Computed values

Formula & Space group & Case & Theory & Remark & net magnetic moment μ [μB per atom] & experiment \\
\hline
TiScNa2O4 & P2/m & biaxial ε∥ = +2.4%, (001) plane & PBEsol+SOC & - & 0.12 & - \\
L12 Pd3Fe & - & under 2.5 GPa pressure & LDA & - & 1.06 & Pd3Fe (Pm-3m) at ambient pressure: saturation moment per atom = 1.147 μB (experimental moment per unit cell) \\
ZnNi9Sb2 & P4/mmm & - & r2SCAN & - & 0.08 & - \\
Fe3MgO4 & Pm-3m & magnetic configuration: parallel & r2SCAN & - & 1.50 & - \\
FeY2C2 & C2/m & biaxial ε∥ = +1.5%, (001) plane & r2SCAN & - & 0.20 & - \\
cupric sulfate (CuSO4) & I-4 & at the lattice parameters of AgSO4 & r2SCAN & doubtful: the cells may be in different spin or electronic states, so their differences needn't come from the stated change & 0.17 & - \\
Al2Mn2La2C & C2/m & - & PBEsol & - & 0.42 & - \\
AlCoMn & I4mm & - & WC & - & 0.96 & - \\